We ran HSE06 on the (11-20) surface of hexagonal NiMg2Si in P63/mmc, no. 194 (t_film = 8.2 Å) and found that its calculated bandgap is 0.00 eV.

When NaLiO2 in P63/mmc is calculated with HSE06, the calculated bandgap is 3.76 eV.

When CdSe0.6Te0.4 (hexagonal, P63mc) is measured, the band gap is 1.55 eV (film, optical absorption). When the (010) surface of rhombohedral Cd5Se3Te2 in R3m, no. 160 (t_film = 4.4 Å) is calculated with SOGGA, the calculated bandgap is 1.95 eV.

We ran HSE06 on the (10-10) surface of hexagonal IrV3Zr2 in P63/mmc, no. 194 (t_film = 13.3 Å) and found that its calculated bandgap is 0.00 eV.